DFT results

At the PBEsol level, CrNi5Cu2 (I4/mmm) shows an elastic stiffness coefficient c13 of 182.3 GPa, an elastic stiffness coefficient c33 of 276.8 GPa, an elastic stiffness coefficient c44 of 135.9 GPa, a maximum local spin moment of 1.068 Bohr magnetons, a Poisson's ratio from the Hill-averaged bulk and shear moduli of 0.306 and a v_L (polycrystal) of 6.125 km s⁻¹. According to PBEsol, Fe2IrCo2NiGa2 (P-4m2) has an elastic stiffness coefficient c13 of 204.0 GPa, an elastic stiffness coefficient c33 of 257.8 GPa, an elastic stiffness coefficient c44 of 127.8 GPa, a maximum local spin moment of 2.802 Bohr magnetons, a Poisson's ratio from the Hill-averaged bulk and shear moduli of 0.338 and a v_L (polycrystal) of 5.421 km s⁻¹. At the PBEsol level, Mg2AuAlTe4 (I-42m) shows an elastic stiffness coefficient c13 of 38.55 GPa, an elastic stiffness coefficient c33 of 57.92 GPa, an elastic stiffness coefficient c44 of 17.83 GPa, a Poisson's ratio from the Hill-averaged bulk and shear moduli of 0.356, a v_L (polycrystal) of 3.521 km s⁻¹ and a speed of sound (shear waves, polycrystal) of 1.664 km s⁻¹. At the r2SCAN level, PtPd2In (P4/mmm) shows an elastic stiffness coefficient c13 of 161.1 GPa, an elastic stiffness coefficient c33 of 219.7 GPa, an elastic stiffness coefficient c44 of 80.40 GPa, a Poisson's ratio from the Hill-averaged bulk and shear moduli of 0.366, a v_L (polycrystal) of 4.320 km s⁻¹ and a speed of sound (shear waves, polycrystal) of 1.984 km s⁻¹. At the HSE06 level, Sr2SnTe3 (P-3m1, #164) shows an elastic stiffness coefficient c13 of 27.43 GPa, an elastic stiffness coefficient c33 of 58.71 GPa, an elastic stiffness coefficient c44 of 32.03 GPa, a Poisson's ratio from the Hill-averaged bulk and shear moduli of 0.248, a v_L (polycrystal) of 3.587 km s⁻¹ and a speed of sound (shear waves, polycrystal) of 2.078 km s⁻¹. According to r2SCAN, AgNi3Cu2 (P-3m1, #164) has an elastic stiffness coefficient c13 of 109.0 GPa, an elastic stiffness coefficient c33 of 300.0 GPa, an elastic stiffness coefficient c44 of 52.85 GPa, a maximum local spin moment of 0.534 Bohr magnetons, a Poisson's ratio from the Hill-averaged bulk and shear moduli of 0.336 and a v_L (polycrystal) of 5.157 km s⁻¹. At the HSE06 level, hexagonal Mn3Sn shows an elastic stiffness coefficient c13 of 46.57 GPa, an elastic stiffness coefficient c33 of 120.8 GPa, an elastic stiffness coefficient c44 of 56.16 GPa, a maximum local spin moment of 4.293 Bohr magnetons, a Poisson's ratio from the Hill-averaged bulk and shear moduli of 0.229 and a v_L (polycrystal) of 4.287 km s⁻¹. Measurements on it find a C13 of 18.1 GPa (hexagonal kagome, antiferromagnetic, single crystal, 300 K, resonant ultrasound spectroscopy), a C33 of 165.3 GPa (hexagonal kagome, antiferromagnetic, single crystal, 300 K, resonant ultrasound spectroscopy), a C44 of 52 GPa (hexagonal kagome, antiferromagnetic, single crystal, 300 K, resonant ultrasound spectroscopy) and an ordered moment of 3 μB (hexagonal, AB-stacked breathing kagome, for Mn, neutron diffraction). At the r2SCAN level, LaAgOSe (P4/nmm, #129) shows an elastic stiffness coefficient c13 of 50.47 GPa, an elastic stiffness coefficient c33 of 87.96 GPa, an elastic stiffness coefficient c44 of 32.67 GPa, a Poisson's ratio from the Hill-averaged bulk and shear moduli of 0.288, a v_L (polycrystal) of 4.167 km s⁻¹ and a speed of sound (shear waves, polycrystal) of 2.272 km s⁻¹. At the r2SCAN level, Rb2NaBi (P63/mmc) shows an elastic stiffness coefficient c13 of 6.03 GPa, an elastic stiffness coefficient c33 of 20.49 GPa, an elastic stiffness coefficient c44 of 6.74 GPa, a Poisson's ratio from the Hill-averaged bulk and shear moduli of 0.237, a v_L (polycrystal) of 2.436 km s⁻¹ and a speed of sound (shear waves, polycrystal) of 1.429 km s⁻¹. At the LDA level, Ca2PdH4 (I4/mmm, #139) shows an elastic stiffness coefficient c13 of 35.16 GPa, an elastic stiffness coefficient c33 of 114.0 GPa, an elastic stiffness coefficient c44 of 29.67 GPa, a Poisson's ratio from the Hill-averaged bulk and shear moduli of 0.251, a v_L (polycrystal) of 5.224 km s⁻¹ and a speed of sound (shear waves, polycrystal) of 3.012 km s⁻¹. According to PBEsol, ZnMnGe (P4/nmm, #129) (remark: not the ground state) has an elastic stiffness coefficient c13 of 75.18 GPa, an elastic stiffness coefficient c33 of 251.0 GPa, an elastic stiffness coefficient c44 of 36.68 GPa, a maximum local spin moment of 1.931 Bohr magnetons, a Poisson's ratio from the Hill-averaged bulk and shear moduli of 0.308 and a v_L (polycrystal) of 5.027 km s⁻¹. According to LDA, KScS2 (P6_3/mmc, #194) has an elastic stiffness coefficient c13 of 32.92 GPa, an elastic stiffness coefficient c33 of 107.0 GPa, an elastic stiffness coefficient c44 of 36.81 GPa, a Poisson's ratio from the Hill-averaged bulk and shear moduli of 0.242, a v_L (polycrystal) of 6.098 km s⁻¹ and a speed of sound (shear waves, polycrystal) of 3.559 km s⁻¹.